Compound, Space group, System, experiment, Theory, Remark, Theoretical VBM–CBM gap [eV]
intermetallic Ni2AuCu, "I-4m2, tetragonal", -, -, DFT (r2SCAN), -, 0.0
Ba2ThCu2S5 (barium thorium copper sulfide), "C2/m, monoclinic", -, "band gap = 1.86 eV (single crystal, single-crystal optical measurement)", N12, -, 1.2
intermetallic Nb5Mn4Ru, "P4/mmm, tetragonal", -, -, hybrid DFT (HSE06), -, 0.0
Sb2Te3, "P-3m1, trigonal", "free-standing 2D crystal, 2 layers", "bulk Sb2Te3 (tetradymite, R-3m): band gap = 0.3 eV (298 K)", HISS, -, 0.9
Ba4Au2O, I4/mmm, -, -, DFT (PBEsol), -, 0.0
B2 PdCa, -, -, -, hybrid DFT (HSE06), -, 0.0
SrMgBiI (strontium magnesium bismuth iodide), "R-3m, rhombohedral", "free-standing 2D crystal, 1 layer", -, rVV10, -, 1.2
SrZn2F6, P-31m, -, -, hybrid DFT (HSE06), -, 7.1
intermetallic La2Rh2Au(110) slab, "Cmmm, orthorhombic", 7.6 Å film, -, hybrid DFT (HSE06), -, 0.0
intermetallic CaAgNi4, "I-4m2, tetragonal", -, -, DFT (r2SCAN), -, 0.0
BaAg2SiSe2Te2, Fmm2, "(110) surface, 3.6 Å film", -, rMS-RPBEl, -, 2.1
Heusler GaNi2Sc, -, -, -, HSE12s, -, 0.0
intermetallic MnGa3, "P4_2/mnm, tetragonal", -, -, hybrid DFT (HSE06), doubtful, 0.2
Mg2GeO4, Pbam, "(010) surface, 18.0 Å film", "Mg2GeO4 (spinel, Fd-3m): optical gap = 5.1 eV (film, spectroscopic ellipsometry)", HISS, -, 6.2
intermetallic V3Ru4Zn(11-20) slab, "R-3m, rhombohedral", 6.3 Å film, -, HISS, -, 0.0
Au6Cu5In, -, "(001) film, about 13 Å thick ({110} on the underlying cubic axes), with Ni for the outermost Au", -, DFT (PBEsol), -, 0.0
AlZnSbTe, "Cm, monoclinic", -, -, hybrid DFT (HSE06), -, 2.0
AlGaNP(11-20) slab, "P3m1, trigonal", 7.0 Å film, -, WC, -, 1.1
Mg5SrSe5S, "Cm, monoclinic", -, -, DFT-LDA, -, 2.1
Cs2NiH4 (cesium nickel hydride), "I4/mmm, tetragonal", "(100) slab, 12.2 Å film", -, HSEsol, -, 2.6
BaAu3Ge (barium gold germanide), "I4mm, tetragonal", "(100) slab, 11.9 Å film", -, r²SCAN+SOC, -, 0.0
intermetallic TaPt2Ni(100) slab, "Pmmn, orthorhombic", 11.0 Å film, -, DFT (r2SCAN), -, 0.0
BeAg2SnTe4 (beryllium silver tin telluride), "I-42m, tetragonal", -, -, SOGGA, -, 0.0
HfZrTi2N4, R-3m, "(11-20) surface, 4.7 Å film", -, PBEsol+DMFT, -, 0.0
intermetallic Ti3Ir2NiGa3, "P-62m, hexagonal", -, -, hybrid DFT (HSE06), -, 0.0
ordered WS1.4Se0.6, "Cm, monoclinic", -, "WS1.4Se0.6 (alloy, P63/mmc): optical gap = 1.81 eV (1 layer, micro-photoluminescence peak)", DFT-LDA, -, 1.0
MgAgBi, -, "(110) film, about 12 Å thick, with Au for the outermost Ag", -, hybrid DFT (HSE06), -, 0.0
Cd5SSeTe3, "Cm, monoclinic", -, -, HISS, -, 1.5
SnSr2O2S2(010) slab, "C2/m, monoclinic", 7.6 Å film, -, DFT (PBEsol), -, 1.9
intermetallic Ca2PtAu(110) slab, "P2_1/m, monoclinic", 10.2 Å film, -, DFT (r2SCAN), -, 0.0
Pt2K4TeSe3, "Cm, monoclinic", -, -, PBE0, -, 2.6
Ti5O2 (titanium oxide), -, "film, in (001) orientation,, about 8 Å thick, with V for the outermost Ti", -, hybrid DFT (HSE06), -, 0.0